{"compound": "C2ONSF", "space_group": "Pca21", "lab value": "volume 16.83 Å³/atom (diffraction)", "method": "r2SCAN+rVV10", "V/N [Å^3/atom]": 15.5}
{"compound": "GdB", "space_group": "No. 63", "method": "r2SCAN+rVV10", "maximum local magnetic moment [μB]": 7.17, "μ0M [T]": 0.00, "Fermi-level spin polarization magnitude [%]": 0.00, "energy gain of the FM state over the most stable alternative spin configuration [meV per magnetic atom]": -28}
{"compound": "MnIrO4", "space_group": "No. 109", "system": "(100) slab", "method": "the study of adsorption in HSE06 (starting from r2SCAN's structures)", "E_ads of NH3 (HSE06) [eV]": -2.11}
{"compound": "La5AgTe4", "space_group": "C2/m", "system": "(201) surface", "method": "DFT (r2SCAN)", "work function Φ [eV]": 2.84}
{"compound": "BaYCuSe3", "space_group": "Cmcm", "method": "hybrid DFT (HSE06)", "theoretical Eg^dir [eV]": 2.08, "theoretical energy gap including spin-orbit interaction [eV]": 1.68}
{"compound": "LaNb2Ge2", "space_group": "No. 139", "system": "(001) slab", "method": "DFT (r2SCAN)", "specific surface energy [J m⁻²]": 1.58}
{"compound": "SrAg8In4", "space_group": "No. 139", "method": "DFT (r2SCAN)", "density ρ [g/cm³]": 8.63, "ΔE vs. competing phases [meV/atom]": 70, "atomization energy per atom [eV/atom]": 2.75, "DOS at EF [per eV per atom]": 0.32}
{"compound": "HfZr4O", "space_group": "C2/c", "system": "(11-3) surface", "method": "r2SCAN+rVV10", "specific surface energy [J m⁻²]": 2.21}